First-principles data

Calculations on AlBP2 (P3m1) with DFT-r2SCAN yield a D(E) averaged from about 0.4 eV below to about 0.4 eV above E_F of 0.279 states/eV per atom.

Calculations on K4MoPtF12 (No. 166) with PET-OMat-S (machine-learned potential) yield a V/N of 17.5 Å^3/atom.

Calculations on wurtzite MgTe (P63mc) (-2.4% biaxial strain in the (0001) plane) with DFT-PBEsol yield a cell length a of 4.453 Å, a lattice constant c of 7.578 Å, a crystallographic density D_x of 3.878 g/cm3, a mean nearest-neighbour distance of 2.760 Å, a shortest bond length from Mg to its first coordination sphere of 2.760 Å and a longest Mg–neighbour distance in the first coordination sphere of 2.784 Å. In the lab, unstrained MgTe (wurtzite, P63mc) shows a = 4.54, c = 7.39 Å (298 K) and a density of 3.85 g/cm³.

Calculations on PbSrFeBiO6 (No. 216) with CHGNet 0.3.0 (machine-learned potential) (remark: not the ground state) yield a V/N of 14.0 Å^3/atom.

With DFT (LDA), we obtain for IrAsS (Pmn21) a ΔH_f of -0.67 eV/atom.

With DFT-PBEsol, we obtain for AgAu6Sn5 (P3m1) a crystallographic density D_x of 12.37 g/cm3, a mean nearest-neighbour distance of 2.845 Å, a cell length a of 3.342 Å, a lattice constant c of 26.13 Å and an average Sn-site bond length (12 nearest neighbors) of 3.201 Å.

Calculations on tetragonal hafnium dioxide (+0.8% [100] uniaxial strain) with vdW-DF2 yield a ΔE vs. the undeformed cell of 0.291 meV per atom and a uniaxial tensile stress (negative in compression) of 1.440 GPa.

With PET-OMat-S (machine-learned potential), we obtain for CoNi2Si6 (No. 71) a ΔH_f of -0.41 eV/atom.

With PBE+D3(BJ), we obtain for t-elemental selenium (-1.5% [11-20] uniaxial strain) a cell length a of 4.057 Å, a lattice constant c of 5.151 Å, a crystallographic density D_x of 5.411 g/cm3, a mean nearest-neighbour distance of 2.446 Å, a shortest bond length from Se to its first coordination sphere of 2.445 Å and a longest Se–neighbour distance in the first coordination sphere of 2.449 Å. Experiment gives unstrained Se (grey, P3121) a density of 4810 kg/m³. Experiment gives unstrained Se (hexagonal, P3121) a = 4.364, c = 4.959 Å (299 K, X-ray diffraction).

Calculations on BiGaS3 (No. 11) with LAK yield a calculated band gap E_g of 1.78 eV.

Calculations on Ag2CuSn (Pmm2) with SevenNet-l3i5 (machine-learned potential) yield a shear modulus (VRH average) of 13.31 GPa and a Young's modulus (Voigt–Reuss–Hill average) of 37.99 GPa.

With DFT-PBEsol, we obtain for CaTaFe4 (No. 216) (biaxial ε_∥ = +3%, (001) plane) a magnetization M of 1.00 Bohr magnetons per atom.

With MACE-MPA-0 (machine-learned potential), we obtain for GaAlP2 (R3m) (+3% biaxial strain in the (0001) plane) a V/N of 21.7 Å^3/atom.

With PET-OMat-S (machine-learned potential), we obtain for GeSi3 (No. 115) (remark: without LO-TO splitting) a highest optical phonon frequency at Γ of 480 cm⁻¹. Experimentally, Si0.75Ge0.25 (diamond-type random alloy, Fd-3m) has a highest zone-centre phonon of 502 cm⁻¹ (film, 300 K, Raman scattering).

With MACE-MPA-0 (machine-learned potential), we obtain for CoPdGe (No. 156) a C44 of 40.52 GPa, a Hill-averaged Poisson ratio of 0.380, a polycrystalline longitudinal elastic wave velocity v_l of 4.333 km/s, a transverse wave speed c_T in a polycrystalline solid of 1.905 km/s and a Debye temperature from elastic wave velocities of 265.3 K.

With DFT-r2SCAN, we obtain for Si2GeSn (No. 25) (biaxial ε_∥ = +3%, (001) plane) a calculated minimum direct band gap of 0.468 eV.

Calculations on GeSiO4 (F-43m) with PET-OMat-S (machine-learned potential) yield a V/N of 19.2 Å^3/atom.

Calculations on sodium hexafluoroarsenate(V) (NaAsF6) (No. 225) with DFT-PBEsol yield a mean high-frequency relative permittivity of 1.743, an orientationally averaged refractive index in the long-wavelength limit of 1.320 and an optical birefringence (extraordinary minus ordinary) of 0.000.

With DFT-PBEsol, we obtain for HfNiSi (No. 216) a C44 of 94.76 GPa, a Hill-averaged Poisson ratio of 0.262, a polycrystalline longitudinal elastic wave velocity v_l of 5.598 km/s, a transverse wave speed c_T in a polycrystalline solid of 3.179 km/s and a Debye temperature from elastic wave velocities of 421.1 K.

Calculations on EuRu4Ni5Si4 (I4/mcm) with PBE+U yield a ΔH_f of -0.37 eV/atom.

With DFT-r2SCAN, we obtain for Al4PAs3 (Pmm2) a calculated minimum direct band gap of 1.765 eV.

Calculations on zinc-blende cadmium(II) telluride (biaxial ε_∥ = +1%, (111) plane) with PET-MAD-S 1.6+D3(BJ) (machine-learned potential) yield a lowest q = 0 optical phonon frequency ν_opt (minus sign if imaginary) of 135.1 cm⁻¹.

With vdW-DF-cx, we obtain for Cu4SeTe3 (No. 99) a D(E) averaged from about 0.2 eV below to about 0.2 eV above E_F of 0.572 states/eV per atom.

With DFT-PBE, we obtain for hcp Fe (P63/mmc) (+1.5% biaxial strain in the (10-10) plane) (remark: doubtful) a lattice constant c of 3.943 Å, a crystallographic density D_x of 8.930 g/cm3, a mean nearest-neighbour distance of 2.428 Å, a shortest bond length from Fe to its first coordination sphere of 2.428 Å, a longest Fe–neighbour distance in the first coordination sphere of 2.495 Å and a (10-10) out-of-plane strain of -0.862 %. When unstrained Fe (cubic) is measured, the density is 7.9 g/cm³.

With DFT (LDA), we obtain for SiGe7 (No. 156) (-3% [0001] uniaxial strain) a uniaxial tensile stress (negative in compression) of -4.706 GPa.

Calculations on Ca2TiCrO6 (No. 123) with DFT-PBE yield a ΔH_f of -2.72 eV/atom.

Calculations on a freestanding sheet of copper tungsten sulfide (Cu2WS4) (+1% in-plane uniaxial strain perpendicular to the shortest lattice vector) with DFT-PBEsol yield a CBM effective mass of 1.26 mₑ.

Calculations on 2H graphite (carbon) (biaxial ε_∥ = +1%, (0001) plane) with DFT (LDA) yield a V/N of 8.8 Å^3/atom. Experimentally, unstrained C (P63/mmc) has a volume of 8.82 Å³/atom (diffraction).

With DFT-PBEsol, we obtain for BST 50/50 (BaSrTi2O6) (No. 6) (+2.25% [010] uniaxial strain) (remark: doubtful: the cells may differ in a second way, such as a distortion that only some of them made, so their differences needn't come from the stated change) a cell length a of 3.939 Å, a lattice constant c of 3.917 Å, a mean nearest-neighbour distance of 2.094 Å, a shortest bond length from Ti to its first coordination sphere of 1.884 Å, a longest Ti–neighbour distance in the first coordination sphere of 2.056 Å and a mean transverse strain ε_trans of -0.701 %.

Calculations on Nb2VFe9 (No. 186) with DFT-PBE yield a cell length a of 4.741 Å and a lattice constant c of 15.46 Å.

Calculations on MgMn5S3Se3 (No. 156) (biaxial ε_∥ = +3%, (10-10) plane) with DFT-PBE yield a V/N of 24.9 Å^3/atom.

Calculations on BAlN2 (No. 115) (biaxial ε_∥ = -0.5%, (001) plane) with PBE+D3(BJ) (remark: doubtful) yield a harmonic mean of the directional hole effective masses of 0.721 mₑ.